{"compound": "Li2BaSrSb2", "space_group": "P-3m1", "method": "SCAN", "remark": "doubtful: it includes the strain energy of another functional's geometry", "ΔE_f [eV/atom]": -1.06}
{"compound": "WSTe", "space_group": "F-43m", "method": "r2SCAN meta-GGA", "ρ [g/cm3]": 8.387, "mean NN distance [angstrom]": 2.529, "lattice parameter a [angstrom]": 10.29, "mean bond length between the W site and its 3 nearest neighbours [angstrom]": 2.368}
{"compound": "Y2Ni2Te", "space_group": "P-6m2", "method": "GGA-PBEsol", "ΔE_f [eV/atom]": -0.80}
{"compound": "MnNiIrPt", "space_group": "Pmmm", "system": "on the lattice of VNiIrPt", "method": "r2SCAN meta-GGA", "magnetic moment per atom [μ_B/atom]": 1.13}
{"compound": "anatase TiO2", "space_group": "I41/amd", "system": "-0.8% [001] uniaxial strain", "method": "r2SCAN meta-GGA", "E(ε) − E(0) [meV/atom]": 0.277, "stress along the uniaxial loading direction (positive for tension) [GPa]": -0.977}
{"compound": "HfIrCoIn", "space_group": "Imm2", "method": "rev-vdW-DF2", "calculated E_g [eV]": 0.00}
{"compound": "In2Ga3N5", "space_group": "I-4m2", "system": "at 2 GPa", "method": "r2SCAN50+SOC", "calculated E_g [eV]": 4.48, "experiment": "In2Ga3N5 (alloy, P63mc): band gap 2.05 eV (film, optical transmission)"}
{"compound": "KLaTi2O6", "space_group": "C2/m", "system": "-2% [010] uniaxial strain", "method": "GGA-PBEsol", "total (electronic + ionic) dielectric constant": 16.3}